Simulation summary

When FeTi2Si2 (100) (P4/mbm, #127) (9.0-Å-thick slab) is calculated with r²SCAN (remark: doubtful), the magnetic moment is 0.28 Bohr magnetons per atom.
We ran AM05 on Sc3Cu2Zn (P4/mmm, #123) and found that its E_form is -0.28 eV atom⁻¹.
In the lab, TeO3 (R-3c) shows a band gap of 3.25 eV (VF3-type rhombohedral (phase I, beta-TeO3), powder). We ran HISS on TeO3 (R-3c) and found that its calculated largest gap near EF is 3.746 eV and its calculated gap between the highest occupied and lowest unoccupied levels is 3.746 eV.
When silicon-site indium in BeOsSi (I4mm, #107) (sublattice concentration 1/9) is calculated with HSE06, the calculated largest gap near EF is 0.992 eV and the calculated gap between the highest occupied and lowest unoccupied levels is 0.000 eV.
When D019 Ti3Sn is calculated with v2-sregTM, the D(E) averaged from about 0.4 eV below to about 0.4 eV above EF is 1.193 states/eV per atom.
We ran PBEsol on Sc5Co4Ga (P4/mmm, #123) and found that its D(E) averaged from about 0.2 eV below to about 0.2 eV above EF is 0.508 states/eV per atom, its spin polarisation of the electronic states near the Fermi level is 26.01 %, its Voigt–Reuss–Hill shear modulus is 54.77 GPa, its polycrystalline Young's modulus (Hill) is 141.7 GPa, its C11 is 183.2 GPa and its C12 is 74.93 GPa.
We ran PBEsol on Ti5Ga2Sn (Fmmm, #69) and found that its a is 9.648 Å, its b lattice parameter is 9.659 Å and its c is 11.51 Å.
When La2SbTe3 (100) (P4/nmm, #129) (8.8-Å-thick slab) is calculated with r²SCAN, the electron affinity χ is 4.37 eV.
When Sc5TiIn6 (Immm, #71) is calculated with SOGGA, the magnetic moment is 0.15 Bohr magnetons per atom.
When Ti7VC4 (R3m, #160) is calculated with LDA, the D(E) averaged from about 0.4 eV below to about 0.4 eV above EF is 0.658 states/eV per atom.
We ran vdW-DF-cx on NiFe (100) (P4/nmm, #129) (6.1-Å-thick slab) and found that its magnetic moment is 1.69 Bohr magnetons per atom.
When ZrIr (001) (Cmcm, #63) (6.5-Å-thick slab) is calculated with LDA, the D(E) averaged from about 0.2 eV below to about 0.2 eV above EF is 0.692 states/eV per atom.
We ran PBEsol+D3(BJ) on a free-standing 2D crystal of Bi2Sb2S3Te3 (Pm, #6) (2 ML) and found that its calculated band-gap energy is 0.46 eV.
When thallium-site mercury in Cs2TlAs (P2_1/m, #11) (doped with 12.5% mercury) is calculated with AM05, the calculated gap between the highest occupied and lowest unoccupied levels is 0.000 eV.
We ran r²SCAN on the neutral rhodium vacancy (next to 10 Rh and 2 Ru) in RuRh7 (Fm-3m, #225) (32 atoms per supercell) and found that its D(E) averaged from about 0.4 eV below to about 0.4 eV above EF is 1.300 states/eV per atom.
When the neutral sulfur vacancy (site 2 of 3) in Ca6S5 (C2/m, #12) (33-atom cell, S-rich growth conditions) is calculated with PBEsol, the E_form is 4.82 eV.
When MgHg2Te3 (100) (Imm2, #44) (9.2-Å-thick slab) is calculated with HSEsol (remark: doubtful: it includes the strain energy of another functional's geometry), the surface energy per unit area is 0.24 J m⁻².
We ran PBEsol on SrNi4O8 (R-3m, #166) and found that its E_form is -1.20 eV atom⁻¹.
Experiment gives AuSn (B8_1, P63/mmc) a band gap of 0 eV (a metal, no gap). We ran r²SCAN on AuSn (P4/mmm) and found that its calculated band-gap energy is 0.00 eV.
When the neutral tantalum vacancy (site 1 of 3) in Ta3W3Mo (Cm, #8) (supercell size: 28 atoms, reference: pure elements) is calculated with BEEF-vdW (remark: doubtful: it includes the strain energy of another functional's geometry), the E_form is 3.54 eV.
When Ta4WC5 (I4/mmm) is calculated with MACE-MPA-0 (machine-learned potential), the min. optical phonon freq. at Γ (imag. as negative) is 54.85 1/cm.
We ran AM05 on Ba substituting for Cs in Cs2ZrBr5I (I4mm) (1 in 8) (remark: doubtful: it includes the strain energy of another functional's geometry) and found that its substitution energy is -0.37 eV.
We ran PBEsol on Sc4BiTe2Se (I4/mmm) and found that its mean atomic volume is 23.7 A^3/atom.
When LaNi2Ga (11-20) (R-3m, #166) (12.4-Å-thick slab) is calculated with HSEsol, the calculated band-gap energy is 0.00 eV.
We ran SevenNet-0 (machine-learned potential) on RuCo2Ag (11-20) (P3m1, #156) (6.6-Å-thick slab) and found that its surface energy per unit area is 1.82 J m⁻².
We ran HSE06 on CaMgRu2O6 (P312) (remark: not the ground state) and found that its magnetic moment is 0.20 Bohr magnetons per atom.
Experiment gives Cu2O (Pn-3m) an ionisation energy of 5.4 eV. We ran r²SCAN on the (311) surface plane of cuprite (Cu2O) (3.8-Å-thick slab) and found that its ionization potential is 4.96 eV.
When indium-site gadolinium in InSiTe3 (P-31m, #162) (sublattice concentration 1/6) is calculated with rVV10, the calculated gap between the highest occupied and lowest unoccupied levels is 0.162 eV.
When Ti8Zn (110) (I4/mmm, #139) (12.2-Å-thick slab) is calculated with vdW-DF2, the D(E) averaged from about 0.2 eV below to about 0.2 eV above EF is 1.886 states/eV per atom.
We ran HSE06 on the (100) surface of SrCu2SiS4 (I-42m) (9.2 Å film) and found that its average nearest-neighbor distance is 2.282 Å, its slab thickness between the outermost nuclei is 9.172 Å and its shortest interatomic distance is 2.131 Å.
When the (100) surface of SnGeO4 (Pmmm) (7.6 Å film) is calculated with LDA, the electron affinity χ is 6.39 eV.
We ran MACE-MPA-0 (machine-learned potential) on ScZrFeSi2 (C2/m) and found that its bulk modulus B0 is 131 GPa.